Computed values

Hf1 Si6 Ta2 [C222, orthorhombic], +0.8% equibiaxial strain in (010)
functional: SCAN
density of states within about 0.2 eV of the Fermi energy: 0.208 states/eV per atom

wurtzite CdSe
functional: PET-OMAD-S (machine-learned potential)
average volume per atom: 28.2 Å^3/atom
expt.: volume 28.05 Å³/atom (diffraction)

Ag2 In1 Sn1 [P4/mmm, tetragonal]
functional: PBE+SOC
density of states within about 0.2 eV of the Fermi energy: 0.325 states/eV per atom
average Fermi velocity: 11.42 10⁵ m/s

β-MgCl2
functional: PBE+D3(BJ)
c33: 22.17 GPa
c44: 5.03 GPa
Poisson's ratio from the Hill-averaged bulk and shear moduli: 0.257

Ta5C2N3 [R-3m]
functional: PET-OMat-S (machine-learned potential)
ΔHf: -0.80 eV per atom

P1 Ta1 [P-6m2, hexagonal]
functional: r2SCAN+rVV10
density of states within about 0.2 eV of the Fermi energy: 0.138 states/eV per atom

GeSb2Se2Te2 [R-3m], at 1 GPa
functional: DFT-PBEsol
density of states within about 0.2 eV of the Fermi energy: 0.442 states/eV per atom

GaIn5N6 [P3m1], +2.4% uniaxial strain along [0001]
functional: DFT-PBEsol
average strain perpendicular to the loading direction: -0.630 %

Al1 C1 Hf1 Ta1 [P-3m1, trigonal], ordered, space group P-3m1, 17% unlike pairs
functional: DFT-PBE
remark: doubtful
relative energy vs. the P-3m1 ordering with 0% heteroatomic pairs: -15.78 meV/atom

P1 Pb1 Sb1 Zn2 [P4mm, tetragonal], external pressure of 2 GPa
functional: DFT-r2SCAN
volumetric change: -3.978 %

Ca1 Hf1 O6 Pb1 Sn1 [F-43m, cubic]
functional: HSE06@PBE
theoretical direct band gap: 4.898 eV

Mg2 S3 Se1 Zn2 [Amm2, orthorhombic], +2% equibiaxial strain in (100)
functional: DFT-PBE
mh* (harmonic average over directions): 0.503 m₀
strain energy: 5.887 meV/atom
mean biaxial stress (tension positive): 2.163 GPa

HfSnI8 [P2]
functional: DFT-HSE06
theoretical direct band gap: 1.321 eV

AlBN2 [P3m1], -1.2% biaxial strain in the (0001) plane
functional: SevenNet-l3i5 (machine-learned potential)
average volume per atom: 8.2 Å^3/atom

Cs1 I3 Pb1 [Pm-3m, cubic], constrained to the CsPbBr3 lattice
functional: DFT-PBEsol
K0: 39 GPa
expt.: unstrained Cs1 I3 Pb1 (orthorhombic Pnma): bulk modulus 27.7 GPa (298 K, synchrotron XRD)

Li1 Na1 Nb2 S6 [R32, rhombohedral]
functional: vdW-DF-C09
density of states within about 0.2 eV of the Fermi energy: 0.132 states/eV per atom

cubic Y2O3, -1.2% equibiaxial strain in (001)
functional: DFT-r2SCAN
strain energy: 3.236 meV/atom
mean biaxial stress (tension positive): -2.747 GPa

bixbyite In2O3 [Ia-3]
functional: DFT-PBEsol
average volume per atom: 13.2 Å^3/atom
expt.: volume 12.94 Å³/atom (diffraction)

As1 In4 P3 [Amm2, orthorhombic]
functional: SevenNet-l3i5 (machine-learned potential)
ΔHf: -0.23 eV per atom

Mn1 S1 Se1 Zn1 [P3m1, trigonal], -0.8% equibiaxial strain in (0001)
functional: DFT-PBE
average volume per atom: 22.7 Å^3/atom

Au1 Cu1 Sn8 [C222, orthorhombic], ε_[100] = +1%, uniaxial
functional: MACE-MPA-0 (machine-learned potential)
average volume per atom: 25.5 Å^3/atom

Au1 Li2 Sn1 [F-43m, cubic], external pressure of 5 GPa
functional: r2SCAN+SOC
softest optical mode frequency at q = 0 (negative if unstable): 133.8 cm^-1

Ge2 Si1 [C2/m, monoclinic]
functional: PET-MAD-S 1.6 (machine-learned potential)
remark: without LO-TO splitting
highest optical phonon frequency at Γ: 457 cm^-1

Al10 Mo1 W1 [P312, trigonal], ε_[11-20] = +1%, uniaxial
functional: EAM (force field)
average volume per atom: 17.0 Å^3/atom

PbSi3C2Ge2 [R3m]
functional: PET-OMat-S (machine-learned potential)
ΔHf: 0.23 eV per atom

cubic CsGeBr3 [Pm-3m]
functional: PBEsol+D3
K0: 31 GPa

C1 O2 [P6_422, hexagonal]
functional: LAK
theoretical energy gap: 7.09 eV

Cl3 Hf1 [R-3, rhombohedral]
functional: rSCAN
remark: doubtful: it includes the strain energy of another functional's geometry
ΔHf: -1.89 eV per atom
expt.: Cl3 Hf1 (phase not stated): formation enthalpy -778 kJ/mol

3R-AgAlO2
functional: DFT-PBE
Voigt–Reuss–Hill shear modulus: 61.00 GPa
E_VRH: 161.7 GPa
c11: 280.6 GPa
c12: 80.36 GPa
c13: 60.45 GPa

rock-salt TiN [Fm-3m], +1.5% uniaxial strain along [111], other dimensions held
functional: MEAM (force field)
strain energy: 3.672 meV/atom
stress along the uniaxial loading direction (positive for tension): 8.100 GPa

Bi3Sb3Se4S2 [P3m1], at 1.5 GPa
functional: r2SCAN+D3(BJ)
density of states within about 0.4 eV of the Fermi energy: 0.133 states/eV per atom

Ge1 O2 Sn1 [P4/nmm, tetragonal], -1.5% equibiaxial strain in (001)
functional: mBJ
theoretical direct band gap: 2.650 eV